Computed values

| formula | space group | system | method | remark | result | observed |
|---|---|---|---|---|---|---|
| ordered Pd$_2$AgZn$_{0.5}$Hg$_{0.5}$ | P4/mmm | - | rMS-RPBEl | - | density of states within about 0.2 eV of the Fermi level 0.278 states/eV per atom | - |
| Ta$_5$Mn$_4$Ni | P4/mmm | +1% biaxial strain in the (001) plane | GAM | - | density of states within about 0.2 eV of the Fermi level 0.641 states/eV per atom; energy relative to the unstrained cell 3.398 meV/atom; mean in-plane stress, positive in tension 3.907 GPa | - |
| AgGa | Pm$\bar{3}$m | - | PET-OMat-S (machine-learned potential) | - | volume 17.8 Å³/atom | volume = 15.94 Å³/atom (diffraction) |
| Co$_2$Pt$_5$Ni$_5$ | C2/m | - | DFT (PBEsol) | - | net moment 0.72 μB/atom | - |
| ordered Co$_3$Al$_{0.5}$Ga$_{0.5}$Si$_2$ | P6/mmm | - | HISS | doubtful | net moment 0.22 μB/atom | - |
| ordered Sc$_2$Te$_{0.5}$Se$_{2.5}$ | C2 | - | DFT (PBEsol) | - | energy of formation -1.57 eV/atom | - |
| AuPSe$_2$ | Pm | on the lattice of AuPS2 | vdW-DF3-opt2 | - | theoretical band gap 0.00 eV | - |
| Ag2Al2STe3 | P1 | P1 order with 50% unlike pairs | DFT-LDA | doubtful: it includes the strain energy of another functional's geometry | energy relative to the C2 order 0.079 meV/atom | - |
| Cu2AlBSe4 | I-4 | - | PBEsol+D3 | - | energy of formation -0.36 eV/atom | - |
| monoclinic ZrO2 | P21/c | +4.5% shear strain between [010] and [100] | PET-MAD-S 1.6 (machine-learned potential) | - | energy relative to the unstrained cell 9.127 meV/atom; shear stress 5.505 GPa | - |
| AgCu$_2$AsSe$_4$ | P$\bar{4}$2m | - | AM05 | - | energy of formation 0.09 eV/atom | - |
| WNi4Ag3 | I4/mmm | - | r2SCAN meta-GGA | - | elastic constant C33 199.0 GPa; elastic constant C44 93.90 GPa; Poisson's ratio (Hill average) 0.331; longitudinal speed of sound in a polycrystal 4.754 km/s; transverse speed of sound in a polycrystal 2.391 km/s; elastic Debye temperature 334.8 K | - |
| LaFe$_2$C$_2$ | I4/mmm | - | WC | - | density of states within about 0.2 eV of the Fermi level 0.677 states/eV per atom | - |
| La4In5Te13 | Pbam | - | r2SCAN+D4 | - | volume 33.3 Å³/atom | - |
| YTiTa$_2$O$_8$ | P2 | - | SevenNet-0 (machine-learned potential) | without LO-TO splitting | top optical phonon 701 cm-1 | - |
| RbCN | R3m | - | BEEF-vdW | - | theoretical smallest direct gap 5.729 eV | - |
| RuNi$_2$Ge$_4$ | R$\bar{3}$m | - | PET-OMat-S (machine-learned potential) | - | bulk modulus 133 GPa | - |
| UPdGa | P$\bar{6}$2m | - | optB86b-vdW | doubtful: it includes the strain energy of another functional's geometry | energy of formation -0.34 eV/atom | - |
| Mg3Cu4Al | I4/mmm | - | HSE06 hybrid DFT | - | bulk modulus 78 GPa | - |
| ordered In$_{0.75}$Ga$_{0.25}$P$_{0.25}$As$_{0.75}$ | Cm | +2% biaxial strain in the (001) plane | SevenNet-0 (machine-learned potential) | - | energy relative to the unstrained cell 5.083 meV/atom; mean in-plane stress, positive in tension 1.467 GPa | - |
| BaSr$_2$Bi$_2$O$_6$ | I4/mmm | - | DFT-LDA | - | theoretical band gap 0.49 eV | - |
| Mn$_2$CoPb$_3$ | Cmmm | - | r2SCAN meta-GGA | - | theoretical band gap 0.00 eV | - |
| ordered MgSe$_{0.125}$Te$_{0.875}$ | Fmm2 | -1.5% biaxial strain in the (100) plane | WC | - | hole mass (harmonic mean over directions) 0.450 m_e | - |
| O10SSeSn2 | C2, monoclinic | 1.5 GPa | DD-r2SCANH | - | theoretical band gap 6.11 eV | - |
| MnFePtPd | Imm2 | - | MACE-MPA-0 (machine-learned potential) | - | bulk modulus 159 GPa | - |
| RbLiZnTe$_2$ | I$\bar{4}$m2 | on the lattice of KLiZnTe2 | DFT-LDA | - | bulk modulus 36 GPa | - |
| MnNi4 | I4/m | - | DFT (PBEsol) | - | elastic constant C44 142.3 GPa; Poisson's ratio (Hill average) 0.292; longitudinal speed of sound in a polycrystal 6.098 km/s; transverse speed of sound in a polycrystal 3.303 km/s; elastic Debye temperature 497.0 K | - |
| ordered Si$_{0.5}$Ge$_{0.5}$O$_2$ | I$\bar{4}$ | +3.6% shear strain between [100] and [001] | HSE06 hybrid DFT | - | mean distance to the nearest neighbour 1.636 Å; shortest distance from Ge to its first shell of neighbours 1.728 Å; longest distance from Ge to its first shell of neighbours 1.730 Å | - |
| chromium mononitride | I4/mmm | - | TASK | - | density of states within about 0.4 eV of the Fermi level 0.277 states/eV per atom; largest spin moment on one atom 2.776 μB | CrN (NaCl type): ordered moment = 2.4 μB (for Cr, low temperature, neutron diffraction) |
| Ti3Co13 | P-6m2 | - | DFT (PBEsol) | - | volume 11.0 Å³/atom | - |
| YbRu3B2 | P6/mmm | - | r2SCAN-L | - | volume 13.1 Å³/atom | volume = 12.89 Å³/atom (diffraction) |
| CuGa$_2$PS$_2$ | I$\bar{4}$m2 | +4.5% uniaxial strain along [001] | revTPSS | - | hole mass (harmonic mean over directions) 0.327 m_e | - |